[PET-MAD-S 1.6 (machine-learned potential)] orthorhombic ordered Ga₀.₁₂₅Al₀.₈₇₅N in Pmm2, #25, under uniaxial strain of +0.5% in the [001] direction: volume = 10.6 Å³/atom
[PET-OMat-S (machine-learned potential)] tetragonal ordered SrTi₀.₅Hf₀.₅O₃ in P4/mmm, #123, under an applied pressure of 3 GPa: volume = 13.0 Å³/atom
[PET-OMAD-S (machine-learned potential)] rhombohedral Si₅C₃Ge₂ in R3m, #160, (0001) biaxial strain, ε = +3%: volume = 14.4 Å³/atom
[PBE] cubic ZnSO₄ in F-43m, #216, under an applied pressure of 3 GPa: volume = 19.5 Å³/atom; vs measured: ZnSO4 (Pnma) at ambient pressure: volume 11.48 Å³/atom (diffraction)
[MACE-MPA-0 (machine-learned potential)] In4ClSe2S in Cm: volume = 29.9 Å³/atom
[PBE] monoclinic GaIn₂N₃ in Cm, #8, under uniaxial strain of +2.4% in the [001] direction: volume = 14.7 Å³/atom
[SevenNet-l3i5 (machine-learned potential)] monoclinic ordered Mg₀.₃₇₅Zn₀.₆₂₅O in Pm, #6, 46% unlike-species pairs, Pm ordering: volume = 12.3 Å³/atom
[r2SCAN] fluorite ZrO₂: volume = 11.0 Å³/atom; vs measured: volume 10.99 Å³/atom (diffraction)
[PBE] hexagonal Ni₄TbC in P6/mmm, #191: volume = 12.2 Å³/atom
[PBEsol] rhombohedral MgSrSe₂ in R-3m, #166, (0001) biaxial strain, ε = +1.5%: volume = 25.2 Å³/atom
[PET-MAD-S 1.6 (machine-learned potential)] tetragonal LiLaOS in P4/nmm, #129: volume = 17.6 Å³/atom
[SevenNet-0 (machine-learned potential)] body-centered cubic Pb: volume = 32.0 Å³/atom; vs measured: Pb (Fm-3m): volume 30.32 Å³/atom (diffraction)
[LDA] cubic ordered Sc₀.₂₅Al₀.₇₅N in P-43m, #215, under an applied pressure of 4 GPa: volume = 10.9 Å³/atom
[r2SCAN] orthorhombic ordered PbZr₀.₅Ti₀.₅O₃ in Imm2, #44: volume = 13.5 Å³/atom
[CHGNet 0.3.0 (machine-learned potential)] orthorhombic GeHf₂O₆ in C222, #21: volume = 21.9 Å³/atom
[PBE+U] rhombohedral Mn₂Ba₃O₆ in R-3c, #167: volume = 15.6 Å³/atom
[PBE] In2GaSb3 in Imm2, +1.6% uniaxial strain along [010]: volume = 35.0 Å³/atom
[PBEsol] monoclinic Al₃GaIn₂Sb₃As₃ in Cm, #8: volume = 27.6 Å³/atom
[PBE] L10-ordered GaMn: volume = 13.4 Å³/atom
[PBE+D3(BJ)] monoclinic ordered SnS₁.₂₅Se₀.₇₅ in Cm, #8, under uniaxial strain of +1.5% in the [010] direction: volume = 23.8 Å³/atom
[PBE+D3] trigonal ordered Ga₀.₅Al₀.₅As in P3m1, #156, under an applied pressure of 20 GPa: volume = 19.2 Å³/atom
[SevenNet-0 (machine-learned potential)] rhombohedral ScYTe₂ in R-3m, #166: volume = 27.5 Å³/atom
[CHGNet 0.3.0 (machine-learned potential)] tetragonal ordered Ba₀.₅Sr₀.₅TiO₃ in P4/mmm, #123, under an applied pressure of 12 GPa: volume = 11.9 Å³/atom
[PET-OMat-S+D3(BJ) (machine-learned potential)] trigonal AlGaInSb₃ in P3m1, #156: volume = 30.9 Å³/atom
[MACE-MPA-0 (machine-learned potential)] GeBiInTe4 in I-4m2, at 2 GPa: volume = 31.5 Å³/atom
[PBEsol] monoclinic Ta₂LuYO₈ in P2, #3, (010) biaxial strain, ε = -1.2%: volume = 11.8 Å³/atom
[PET-OMat-S (machine-learned potential)] orthorhombic Ti₂ZrSi₂Ge in Cmmm, #65, under an applied pressure of 10 GPa: volume = 15.1 Å³/atom
[Vashishta (force field)] 24R-SiC, (0001) biaxial strain, ε = -1%: volume = 10.2 Å³/atom; vs measured: unstrained SiC (24-layer polytype, R3m): volume 10.37 Å³/atom (diffraction)
[PBE] rhombohedral TaGe₂Sb in R3m, #160, (0001) biaxial strain, ε = +1%: volume = 21.8 Å³/atom
[LDA] monoclinic GeSi₂ in C2/c, #15: volume = 20.2 Å³/atom
[PBE] cubic Fe in Fd-3m, #227: volume = 12.1 Å³/atom; vs measured: Fe (Im-3m): volume 11.64 Å³/atom (10 K, diffraction)
[r2SCAN] tetragonal NbRuSr₂O₆ in I4/m, #87, (001) biaxial strain, ε = +0.8%: volume = 12.7 Å³/atom